## Cu2O (Pn-3m), (111) surface, 9.8 Å film
RPBE results
remark: doubtful: it includes the strain energy of another functional's geometry
surface energy: 0.45 J m-2

## InGaAl3Sb5 (Cm)
DFT-PBEsol results
computed band gap: 0.64 eV

## Ga₆N₃AsP₂ (P31m)
DFT (LDA) results
length of lattice vector a: 6.052 Å
c-axis lattice parameter: 5.854 Å

## YN (P6₃/mmc), O_N, sublattice concentration 1/24
DFT (r2SCAN) results
remark: doubtful
net spin magnetization integrated over the cell: 0.415 Bohr magnetons
largest local spin magnetic moment μ_spin: 0.005 Bohr magnetons

## B1 TiC, (001) facet, thickness t = 12.9 Å
DFT (LDA) results
remark: doubtful: it includes the strain energy of another functional's geometry
surface energy: 2.09 J m-2
measured: TiC (Fm-3m): mean surface energy = 1.19 J/m² (face)

## 1T-TiSe₂ (P-3m1)
PBE+D3(BJ) results
DOS near E_F (about ±0.2 eV): 0.312 states/eV per atom
average v_F: 4.195 10⁵ m/s

## NiFe (R-3m)
SevenNet-l3i5 (machine-learned potential) results
average volume per atom: 10.6 Å³ per atom
measured: NiFe (P4/mmm): volume = 11.49 Å³/atom (diffraction)

## Cu₃In₂AlO₆, slab cut parallel to the (100) plane, approximately 14 Å thick, indexed in the unit cell of the ordered structure
DFT-PBEsol results
E_vac − E_CBM: 5.55 eV

## V3B2 (P4/mbm), (100) surface, 8.6 Å film
DFT (r2SCAN) results
workfunction: 4.11 eV

## ordered In₀.₄Ga₀.₂Al₀.₄P (Cm), neutral Al_In, 30-atom host supercell
HSE06@PBE results
computed widest band gap in the vicinity of the Fermi level: 2.233 eV
computed occupied-unoccupied gap: 2.233 eV

## D022 VAl₃, Si_Al (site 1 of 2), sublattice concentration 1/27
DFT (r2SCAN) results
length of lattice vector a: 3.734 Å
c-axis lattice parameter: 8.237 Å
average bond length at the dopant site (12 nearest neighbors): 2.714 Å
relative variation of the volume per atom: -0.567 %

## TaNbCo6 (Fm-3m), Mo substituting for Ta, 1 in 4
MACE-MPA-0 (machine-learned potential) results
substitutional energy: 0.84 eV

## RuIr (R-3m), (11-20) facet, thickness t = 4.0 Å
DFT (LDA) results
DOS near E_F (about ±0.2 eV): 1.148 states/eV per atom

## CrN (I4/mmm)
DFT-PBEsol results
remark: doubtful
DOS near E_F (about ±0.4 eV): 0.648 states/eV per atom

## beta-GaN, (110) facet, thickness t = 4.8 Å
PBE0@PBE results
computed band gap: 3.16 eV
measured: bulk GaN (zincblende, F-43m): band gap = 3.3 eV (0 K, direct)

## Ti₂PdZn (P4/mmm), (110) facet, thickness t = 9.0 Å
DFT-PBE results
DOS near E_F (about ±0.2 eV): 1.508 states/eV per atom

## TiMoGe₂Si₂ (C2)
MACE-MPA-0 (machine-learned potential) results
average volume per atom: 14.7 Å³ per atom

## ordered SnGePI₀.₅Br₀.₅, two-dimensional crystal
HSEsol results
computed band gap: 1.35 eV

## ZrTiO4 (Pmc21)
DFT-PBE results
computed band gap: 2.77 eV
measured: ZrTiO4 (alloy, Pbcn): band gap = 3.65 eV (diffuse reflectance at room temperature)

## SnO, two-dimensional crystal
DFT-PBE results
remark: doubtful: the cells may differ in a second way, such as a distortion that only some of them made, so their differences needn't come from the stated change
VBM depth below vacuum: 5.35 eV

## NbWSi₄ (C2/m), (100) facet, thickness t = 16.0 Å
DFT-PBEsol results
computed band gap: 0.00 eV

## WSSe (R3m), sheet, 3 layers
rSCAN results
remark: doubtful
E_vac − E_CBM: 5.27 eV

## rock-salt YAs (Fm-3m)
PET-OMAD-S (machine-learned potential) results
average volume per atom: 23.8 Å³ per atom
measured: volume = 24.21 Å³/atom (diffraction)

## ordered PtGe₀.₅Si₀.₅ (Pmc2₁), (010) facet, thickness t = 18.0 Å
DFT (LDA) results
computed band gap: 0.00 eV

## ordered Be₃Zn₀.₅Cd₀.₅O₄ (Imm2)
PBE+D3 results
electron effective mass: 0.45 m_e

## ZrO2 (Pca21), (100) surface, 10.6 Å film
revPBE results
VBM depth below vacuum: 6.69 eV

## Ba₂BiNbO₆ (I4/m)
optB88-vdW results
electron effective mass: 0.56 m_e

## InGaO₃ (P6₃/mmc), Cd_Ga, sublattice concentration 1/6
vdW-DF-C09 results
net spin magnetization integrated over the cell: 0.997 Bohr magnetons
largest local spin magnetic moment μ_spin: 0.146 Bohr magnetons

## KLiTaNbO6 (C2)
SevenNet-l3i5 (machine-learned potential) results
average volume per atom: 14.4 Å³ per atom

## Sr2N (R-3m)
DFT-PBE results
length of lattice vector a: 3.850 Å
c-axis lattice parameter: 20.94 Å
density ρ: 3.509 g/cc
average nearest-neighbor distance: 2.611 Å
closest atom–atom distance: 2.611 Å
measured: a = 3.85 Å, density = 3.547 g/cm³ (X-ray)

## ordered In₀.₅GaAl₀.₅O₃ (R3)
DFT (LDA) results
computed band gap: 2.91 eV

## LiNbO3-type LiTaO₃
DFT-PBEsol results
length of lattice vector a: 5.144 Å
c-axis lattice parameter: 13.78 Å
density ρ: 7.442 g/cc
average nearest-neighbor distance: 1.945 Å
closest atom–atom distance: 1.922 Å
measured: a = 5.154, c = 13.784 Å (rhombohedral R3c), density = 7.46 g/cm³ (trigonal (3m), single crystal)